Computed values

When Ag8SbP2 (space group C2/m) is calculated with r2SCAN+SOC, the density of states within about 0.4 eV of the Fermi level is 0.219 states/eV per atom. We ran r2SCAN on substitutional Hg on the Zn site (site 3 of 3) in orthorhombic Ba4PdZn3 (space group Pmm2) (substitution level 1/12) and found that its density of states within about 0.4 eV of the Fermi level is 0.818 states/eV per atom. We ran r2SCAN on neutral C at an interstitial site in tetragonal SrMg2In9 (space group P4/mmm) (24 atoms/cell) and found that its density of states within about 0.4 eV of the Fermi level is 0.390 states/eV per atom. We ran r2SCAN on Zn substituting for Ga (site 2 of 2) in SrPd2Ga (space group C2/m) (1 in 9) and found that its density of states within about 0.4 eV of the Fermi level is 0.376 states/eV per atom. Measurements on Co (cubic close-packed (fcc), nanocrystalline, Fm-3m) find an ordered moment of 1.8 μB (film, 21.6 nm, for Co, 300 K, SQUID magnetometry). When Co (space group Fm-3m) is calculated with PBEsol, the density of states within about 0.4 eV of the Fermi level is 1.132 states/eV per atom, the spin polarisation near the Fermi level is -60.79 % and the largest spin moment on one atom is 1.656 μB. We ran HSE06+D3(BJ) on monoclinic HfTaS2Se2 (space group Cm) and found that its density of states within about 0.4 eV of the Fermi level is 0.240 states/eV per atom. We ran r2SCAN on a neutral Mo vacancy in monoclinic Ta2MoAlN2 (space group P2_1/m) (24 atoms/cell) and found that its density of states within about 0.4 eV of the Fermi level is 0.307 states/eV per atom. When orthorhombic Zr2Ti2Al3 (space group Cmmm) is calculated with MS2, the density of states within about 0.4 eV of the Fermi level is 0.654 states/eV per atom. We ran vdW-DF2 on substitutional Ga on the Sn site (8-fold site) in monoclinic Ni6Cu4Sn3Bi (space group Cm) (substitution level 1/9) and found that its density of states within about 0.4 eV of the Fermi level is 0.525 states/eV per atom. When hexagonal TiS (space group P-6m2) is calculated with GFN1-xTB (tight binding), the density of states within about 0.4 eV of the Fermi level is 2.472 states/eV per atom. We ran PBEsol on rhombohedral Zr3TaWC5 (space group R3m) and found that its density of states within about 0.4 eV of the Fermi level is 0.276 states/eV per atom. When a neutral Se interstitial in Ag2SnAsSe4 (space group P1) (32-atom cell) is calculated with PBEsol, the density of states within about 0.4 eV of the Fermi level is 0.331 states/eV per atom.